Au2K3P2Rb (Pm, No. 6) by WC → m_h* (harmonic average over directions) 1.473 m₀
La2S3 (lanthanum(III) sulfide) (C2/c, No. 15) by PET-OMat-S+D3(BJ) (machine-learned potential) → volume per atom 30.2 Å^3/atom; vs measured: La2S3 (Pnma): volume = 25.78 Å³/atom (diffraction)
Ca2NiPd (Fm-3m, No. 225), using the Ca2PtPd cell parameters by HSEsol (remark: doubtful) → magnetic moment 0.07 Bohr magnetons per atom
Al2As2BP (P3m1, No. 156), +1% equibiaxial strain in (0001) by r2SCAN meta-GGA → strain-induced change in total energy 2.061 meV atom⁻¹, direction-averaged in-plane stress σ_ip (positive for tension) 1.738 GPa